Computed values

formula; symmetry; case; theory; remark; calculated band gap E_g [eV]; measured
manganese ditelluride; P3̄m1; -; HISS; -; 0.0; -
Ti₂SSeTe₂; P3m1; fixed Hf₂SSeTe₂ cell; PBEsol+DMFT; -; 0.0; -
lanthanum ditelluride; C2/m; +1.5% [100] uniaxial strain, lateral dimensions fixed; LDA+SOC; -; 0.5; -
Sc₂In₂S; R3̄m; under uniaxial strain of -0.5% in the [112̄0] direction; hybrid DFT (HSE06); -; 0.0; -
ScAlCO; P6₃mc; under uniaxial strain of -0.8% in the [11̄00] direction; DFT-LDA; -; 1.0; -
CaRuO4; I41/a; -; DFT (r2SCAN); -; 0.7; -
AgAlSe2; P3m1; -; revTPSS; -; 1.1; AgAlSe2 (I-42d): band gap 2.55 eV
Mg₂Cu₆C; Fm3̄m; -; hybrid DFT (HSE06); -; 0.0; -
Ta₂P₃; P6̄m2; -; HSE12s; -; 0.0; -
NiAs-type barium oxide; P6₃/mmc; -2% isotropic strain within the (101̄0) plane; GLLB-SC; -; 5.2; unstrained BaO (Fm-3m): band gap 4.2 eV (single crystal)
Cu₂InAlSe₃S; P1; -; hybrid DFT (HSE06); -; 1.6; -
K₃NaCl₄; Cmmm; -; hybrid DFT (HSE06); -; 6.4; -
zinc selenide; P3m1; +1% isotropic strain within the (0001) plane; hybrid DFT (HSE06); -; 2.4; unstrained ZnSe (phase not stated): band gap 2.8 eV (77 K)
CdZn3Se4; R3m; -1.2% biaxial strain in the (11-20) plane; hybrid DFT (HSE06); -; 1.9; CdZn3Se4 (alloy, F-43m): band gap 2.46 eV (film, 15 K, photoluminescence)
Pb₃HgSeTe₃; Amm2; -; HISS; -; 0.9; -
Li₂CdSiSe₄; I4̄; under uniaxial strain of -1.6% in the [100] direction; hybrid DFT (HSE06); -; 3.5; -
ZrCuZn₂; F4̄3m; -; hybrid DFT (HSE06); -; 0.0; -
SrBi2O6; P-31m; +4.5% biaxial strain in the (10-10) plane, other dimensions held; DD-RSH-CAM+SOC; -; 3.8; unstrained SrBi2O6 (P-31m): optical gap 2.0 eV (diffuse reflectance)
lithium orthovanadate; C2/m; fixed Li₃TaO₄ cell; hybrid DFT (HSE06); -; 2.8; unstrained Li3VO4 (Pmn21): optical gap 3.87 eV (single crystal, UV-visible transmission edge)
SnGe₂Se₆; C2/c; -; HSE12; -; 2.4; -
YAu; P6₃/mmc; -; DFT-LDA; -; 0.0; -
Bi₆WO₁₂; R3̄; +1.5% shear deformation between [11̄00] and [112̄0]; HLE17; -; 2.6; -
stannite CuZn₂GaSe₄; I4̄2m; -; evGW0@r²SCAN; -; 1.6; -
magnesium aluminate spinel; Fd3̄m; -1% isotropic strain within the (110) plane; mBJ; -; 7.6; -
NbTe₂Cl₂; C2/m; -; SG4; doubtful: the gap is so narrow that the bands may be crossed or inverted; 0.1; -
Zr₂Cu₂GaAl; P6̄m2; fixed Zr₂Pt₂GaAl cell; hybrid DFT (HSE06); -; 0.0; -
Zn₂Hg₂SeTe₃; P3m1; -2.4% isotropic strain within the (101̄0) plane; HISS; -; 0.6; -
Ru₂CuAl; P4mm; -; hybrid DFT (HSE06); -; 0.0; -
CdCN2; R-3m; +1.2% shear strain between [11-20] and [1-100]; DSH; -; 4.5; -
Ga₄PAs₂Sb; I4̄2m; fixed Al₄PAs₂Sb cell; hybrid DFT (HSE06); -; 1.2; -
Hf₃Ti₃Fe₄Ni₂; I4/mmm; -; vdW-DF2; -; 0.0; -
cadmium sulfide; P4₂/mnm; under uniaxial strain of -3.6% in the [110] direction; evGW@r²SCAN; -; 2.5; unstrained CdS (β): band gap 2.5 eV (single crystal)